DFT results

DFT-LDA gives Zn2SnGeAs4 in I-4, #82 a compression modulus of 66 GPa. Stillinger-Weber (force field) gives HgZn2Te3 in Cc, #9 a compression modulus of 49 GPa. MACE-MPA-0 (machine-learned potential) predicts that Ca3Sn2PbHg3O6Cl6 in Cm has a compression modulus of 39 GPa. DFT (PBEsol) predicts that Ti5Sb in Cmmm, #65 has a compression modulus of 123 GPa. PET-OMAD-S (machine-learned potential) gives Zr2Ge in P-62m, #189 a compression modulus of 116 GPa. PET-OMat-S (machine-learned potential) predicts that BaVNiAsP in C2221, #20 has a compression modulus of 64 GPa. PET-OMAD-S (machine-learned potential) predicts that LiAuH2 in R-3m, #166 has a compression modulus of 44 GPa. PET-OMat-S (machine-learned potential) gives IrRh5Pt2Al8 in Fmmm, #69 a compression modulus of 191 GPa. rev-vdW-DF2 predicts that NiO in I4/mmm (remark: doubtful) has a compression modulus of 172 GPa. As measured, NiO (rhombohedrally distorted rock salt, Fm-3m) has a bulk modulus of 170.4 GPa (single crystal, single-crystal x-ray diffraction under pressure). PET-OMat-S (machine-learned potential) gives Ni2Cu2Al3 in R3m a compression modulus of 122 GPa. Stillinger-Weber (force field) predicts that ordered Hg0.8Zn0.2S in I-4m2, #119 has a compression modulus of 72 GPa. PET-OMAD-S+D3(BJ) (machine-learned potential) gives In2TeS in Cm a compression modulus of 34 GPa. PET-OMat-S (machine-learned potential) gives Mn7As3P in Amm2, #38 a compression modulus of 111 GPa. SevenNet-l3i5 (machine-learned potential) gives Hf4TiN5 in I4/m a compression modulus of 258 GPa. DFT (PBEsol) gives Ca3W2N6 in I4/mmm a compression modulus of 150 GPa. rigid-ion Morse (force field) gives BaSrSnTiO6 in F-43m, #216 a compression modulus of 160 GPa. DFT (PBEsol) gives Ga2AlAsS3 in Cm, #8 a compression modulus of 41 GPa. PET-MAD-S 1.6 (machine-learned potential) gives Ta2NbW9 in Immm a compression modulus of 208 GPa. MACE-MPA-0 (machine-learned potential) gives CrRu3Al2 in Cmmm a compression modulus of 234 GPa. SevenNet-0 (machine-learned potential) gives MoNiCu in P-6m2 a compression modulus of 209 GPa. PET-OMat-S (machine-learned potential) predicts that Ti4Hf2Ir4Co2Al3Ga in Fmm2, #42 (remark: doubtful: it relaxed to a cell whose proportions differ from the given one's by over 8%) has a compression modulus of 163 GPa. DFT (PBEsol) predicts that HfPd2Cu in P4/mmm, #123 has a compression modulus of 177 GPa. rVV10 predicts that GaAlSeS in P3m1, #156 has a compression modulus of 33 GPa. MACE-MPA-0 (machine-learned potential) predicts that Ca12SnSi3O4 in Pm (remark: doubtful) has a compression modulus of 60 GPa.